First-principles data

Formula & Symmetry & Case & Method & Remark & Result & experiment \\
\hline
CsPbBiCl6 & P312 & - & r2SCAN & - & mean atomic volume 39.4 Å³/atom & - \\
(010) monoclinic IrRhAl$_{4}$ surface & C2/m & 7.1 Å thick & HSE06 & - & theoretical band gap 0.00 eV & - \\
cubic germanium monoselenide & - & - & rev-vdW-DF2 & - & theoretical band gap 0.00 eV & GeSe (orthorhombic, Pnma): band gap = 1.14 eV (single crystal) \\
Cd4HgSeTe4 & Cm & - & TM & doubtful: the gap is so narrow that the bands may be inverted & hole eff. mass (directional harmonic avg.) 0.090 m0 & - \\
WPd12Sn3 & P4/mmm & - & r2SCAN & - & a-axis lattice constant 3.966 Å; unit-cell parameter c 16.01 Å & - \\
Ba7GaBi2O2 & I4/mmm & - & r2SCAN & - & mean atomic volume 35.2 Å³/atom & - \\
orthorhombic CoNi$_{3}$Al$_{4}$ & Cmmm & Zn-on-Al substitution, dopant: Zn, 12.5% & r2SCAN & - & density of states within about 0.4 eV of the Fermi energy 0.380 states/eV per atom; spin polarisation near the Fermi level -3.05 %; total spin magnetic moment of the cell 2.639 Bohr magnetons; largest atomic spin magnetic moment 1.052 Bohr magnetons & - \\
(100) orthorhombic Sc$_{3}$SeS$_{2}$ surface & Immm & 5.5 Å thick & PBEsol & - & work function 3.00 eV & - \\
hexagonal RuIr$_{3}$ & P6$_{3}$/mmc & - & HSE06 & - & theoretical band gap 0.00 eV & - \\
Mg$_{5}$TiIr$_{6}$ & - & film, in (001) orientation,, ~13 Å slab cut parallel to the {110} planes of the cubic parent structure & PBEsol & - & work function 4.15 eV & - \\
TiAu & - & film, in (100) orientation,, t ≈ 14 Å, outermost Au atoms replaced with Ag & PBEsol & - & work function 4.43 eV & - \\
trigonal Y$_{3}$Zr$_{2}$N$_{4}$ & P$\bar{3}$m1 & Nb-on-Zr substitution, substituted fraction x = 1/8 & PBEsol & - & energy of substitution 1.45 eV & - \\
Si3GeSn2 & P3m1 & - & HSE06 & - & density of states within about 0.4 eV of the Fermi energy 0.131 states/eV per atom & - \\
trigonal GeBiTe$_{3}$ & P$\bar{3}$1m & - & rVV10 & - & C44 12.33 GPa; Poisson's ratio (Voigt–Reuss–Hill average) 0.289 & - \\
(001) cubic PoSe$_{3}$ surface & Im$\bar{3}$m & 11.7 Å thick & HSE12s & - & theoretical band gap 0.00 eV & - \\
(001) cubic IrSbTe surface & P2$_{1}$3 & 6.4 Å thick & TASK & - & ionization energy 4.73 eV & - \\